* Ba2Ag2Sn (space group C2/c): r²SCAN calculated band gap 0.00 eV
* ordered In0.125Ga0.875Sb (space group F-43m): HSE06 calculated band gap 0.62 eV
* In2S3 (space group R-3m): HSE06 calculated band gap 1.45 eV; vs lab value: In2S3 (I41/amd): band gap = 2.12 eV (powder, optical characterisation)
* Ba2LuBiO6 (space group R-3): HSE06 calculated band gap 3.38 eV
* Ti2GeO6 (space group Ibam): HSE06 with spin-orbit coupling calculated band gap 5.67 eV
* Yb2V2O7 pyrochlore: HSE06 calculated band gap 1.96 eV
* BaS (space group Pm-3m): HSE06 calculated band gap 2.43 eV; vs lab value: BaS (NaCl structure, Fm-3m): band gap = 3.81 eV (2 K, indirect, X-Gamma)
* Ni16Ti7SbO32 (space group P-43m): HSE06 calculated band gap 1.35 eV
* CaAg16Mg7Ge8O32 (space group I-4): HSE06 calculated band gap 1.84 eV
* Sc2Ge2O7 (space group P21/c): HSE06 calculated band gap 5.74 eV
* CuCd2AlSe4 (space group I-42m): HSE06 calculated band gap 1.81 eV
* ordered Ga0.5Al0.5N (space group P3m1): DD-r2SCANH with spin-orbit coupling calculated band gap 5.00 eV